Calculated properties

Crystal	Symmetry	System	Theory	Remark	Computed band gap [eV]	experimental value
MgY2O4	I4/mmm	using the MgLa2O4 cell parameters	DFT-HSE06	-	4.13	-
Li2InSn	P63/mmc	under 2 GPa	DFT-r2SCAN	-	0.00	-
CdZrCSe	P3m1	uniaxially strained by +2% along [0001]	DFT-HSE06	-	1.53	-
In6GaAlAs8	Pm	-	DFT (LDA)	-	0.00	-
SrSnSe2Te	-	nanosheet	rev-vdW-DF2	-	0.00	-
Al2PAs	R3m	under 8 GPa	LAK	-	1.97	-
SnGeTe2	R-3m	(11-20)-plane biaxial strain: +2%	DFT-r2SCAN	-	0.00	-
AgCuAl	R3m	using the AgCuIn cell parameters	DFT-PBE	-	0.00	-
cubic cadmium fluoride	-	-	PW91	-	2.86	band gap 8.0 eV (cubic fluorite)
CdGa2SnO6	P-3m1	-	PBEsol+D3(BJ)	-	0.00	-
chromium(II,III) fluoride	C2/c	-	DFT-HSE06	-	2.42	-
CrFeO3	R3c	-	SCAN	-	1.41	CrFeO3 (alloy, R-3c): band gap 1.67 eV (diffuse reflectance at room temperature)
Cd5Se4Te	I-4m2	-	r²SCAN+rVV10	-	0.86	CdSe0.8Te0.2 (alloy, P63mc): band gap 1.56 eV (film, optical absorption)
TaNbO5	P21/m	-	PBE0@PBE	-	4.35	-
Ag2Co7Sn3	P3m1	-	DFT-PBE	-	0.00	-
PbIrPAs	P3m1	-2% biaxial strain in the (0001) plane	LAK	-	0.00	-
TiGeO4	Pmmm	uniaxially strained by +2% along [100]	DFT-HSE06	-	2.85	-
Zn6Sb3BrCl2	P31m	-	HSE03	-	0.00	-
bismuth ferrite	R3c	(0001)-plane biaxial strain: -1.5%	DFT-r2SCAN	not the ground state	0.00	-
stannite-type CZTSe	-	biaxially strained by +4.5% in the (001) plane, cell otherwise fixed	PBEsol+U	-	0.00	unstrained Cu2ZnSnSe4 (kesterite, I-4): band gap 1.0 eV (approximate value)
PbHgS2	P3m1	-	HSE06@PBE	-	1.39	-
Cr2O3S3	Cmm2	using the Mo2O3S3 cell parameters	DFT (LDA)	doubtful	0.00	-
fcc silver	-	uniaxially strained by +2% along [001]	DFT-PBEsol	-	0.00	unstrained Ag (Fm-3m): band gap 0 eV (a metal, no gap)
SnZr2S6	-	nanosheet	DFT-r2SCAN	-	1.04	-
6H-zinc sulfide	-	uniaxially strained by -1.5% along [0001]	HSE06@PBE	-	3.18	unstrained ZnS (6H, P63mc): band gap 3.84 eV
Li5TaO5	C2/m	-	RPBE	-	3.84	-
In3Hg5O4	Cm	-	DFT-PBE	-	0.00	-
Ba3SrNb2O9	P63/mmc	under 6 GPa	HSE06@PBE	-	5.22	-
Sb2Te2S	R3m	-	PBE+D3(BJ)	-	0.40	-
SnPbSi6	P-42m	using the SnGeSi6 cell parameters	r²SCANh	doubtful: the run may have ended in a false, metastable or unconverged electronic or spin state	0.00	-
LaAgHf2O6	P4/mmm	-	SCAN	-	1.99	-
SnGeSe2	Pmn21	+1.6% biaxial strain in the (010) plane	WC	-	0.54	-